Calculations on KF2 (I4/mmm) with r2SCAN+rVV10 yield a ΔEf of -2.06 eV/atom. Calculations on vacancy-ordered double perovskite Rb2TeBr6 (Fm-3m, No. 225) with diffusion Monte Carlo on cohesion (with LDA's fixed nodes) yield a cohesive energy E_coh from diffusion quantum Monte Carlo of 2.50 eV/atom. With r2SCAN+U, we obtain for TiTc2O6 (P-31m) a highest magnetic moment on any atom of 1.32 Bohr magnetons, a saturation magnetization of 0.00 T and an energetic preference for ferromagnetism over the lowest-lying alternative ordering of -149 meV per magnetic atom. Calculations on orthorhombic B2 Co1 Cr2 (Immm, No. 71) with r2SCAN yield a volume of 8.8 Å3/atom. Calculations on rhombohedral Bi2Se3 with r2SCAN+rVV10, under hydrostatic pressure yield a B (hydrostatic compression) of 31 GPa. Calculations on Na3LaS3 (Pm-3m) with r2SCAN+rVV10 yield a net magnetization of 0.00 μB per atom. With PBE, we obtain for cubic B7 Be5 (P-43m, No. 215) a mass density of 2.41 g/cm3, an atomization energy per atom of 5.22 eV/atom and a density of states at the Fermi level of 0.09 per eV per atom. Calculations on monoclinic Cr2 F12 V3 (P2, No. 3) with r2SCAN+U yield a ΔEf of -2.97 eV/atom. Calculations on trigonal As2 Ce1 Li2 (P-3m1, No. 164) with the Hubbard-I limit (on PBEsol, with multiplets scaled to measurement) yield a valence of the f ion in the Hubbard-I limit of 3 and a valence-band-to-f charge-transfer energy in the Hubbard-I approximation of 4.8 eV. With r2SCAN+rVV10, we obtain for tetragonal Cl4 Cr1 K2 (P4/mmm, No. 123) a net magnetization of 0.00 μB per atom. Calculations on omega-Zr (P6/mmm) with r2SCAN yield a volume of 23.1 Å3/atom. In the lab, Zr (Im-3m) shows a volume of 23.72 Å³/atom (diffraction). Calculations on hexagonal Ru1 Si1 Zr1 (P-62m, No. 189) with PBE yield a mass density of 7.61 g/cm3, an energy relative to competing phases of 8 meV per atom, an atomization energy per atom of 6.78 eV/atom and a density of states at the Fermi level of 0.46 per eV per atom. Calculations on orthorhombic Cs1 Cu1 Hf1 Se3 (Cmcm, No. 63) with r2SCAN yield a volume of 26.7 Å3/atom. Calculations on monoclinic Ag1 O6 P2 (P2/m, No. 10) with r2SCAN yield a ΔEf of -1.77 eV/atom. With r2SCAN+U, we obtain for monoclinic Mo2 O4 Sr1 (P2/c, No. 13) a mass density of 5.66 g/cm3 and an energy relative to competing phases of 40 meV per atom. With r2SCAN+rVV10, we obtain for monoclinic Cr1 La1 N4 Y1 (P21, No. 4) a calculated VBM–CBM gap of 1.74 eV.